V₂Fe₃Al (space group P4/mmm)
functional: WC
net magnetic moment μ: 0.13 μB/atom

LaScO₃ (space group P2/c), using the LaLuO₃ cell parameters
functional: PBEsol
electron effective mass m*: 1.54 m_e

GdAgO₂ (space group P6₃/mmc)
functional: SevenNet-l3i5+D3(BJ) (machine-learned potential)
cell volume per atom: 17.3 Å³/atom

O (space group Cmme)
functional: DD-r2SCANH
computed minimum direct band gap: 2.758 eV

Fe₂NiSn (space group P4/mmm)
functional: r2SCAN
crystallographic density Dx: 8.809 g/cm^3
average nearest-neighbour interatomic distance: 2.589 Å
a: 3.662 Å
cell parameter along the c axis: 4.064 Å
mean bond length between the Fe site and its 12 nearest neighbours: 2.687 Å

S (space group C2/c), at 1.5 GPa
functional: LDA
cell volume per atom: 20.2 Å³/atom
experiment: S (C2/c) at ambient pressure: volume 24.55 Å³/atom (163 K, diffraction)

RbNbO₃ (space group R3m)
functional: MN15
computed minimum direct band gap: 6.554 eV

MoSbF₆ (space group P-3)
functional: HSE06
remark: not the ground state; doubtful: the cells may be in different spin or electronic states, so their differences needn't come from the stated change
net magnetic moment μ: 0.29 μB/atom

Si₂HCl₅ (space group P2₁/c)
functional: HSE06+D3
computed electronic band gap: 6.14 eV

tetragonal perovskite SrZrO₃, at 3 GPa
functional: DD-r2SCANH
computed minimum direct band gap: 6.178 eV

TiMn2Pt (space group P4/mmm), spins parallel
functional: vdW-DF-cx
maximum site-projected spin moment: 2.036 μB

Sr3Ni2O5 (space group Cmmm)
functional: r2SCAN
cell volume per atom: 13.6 Å³/atom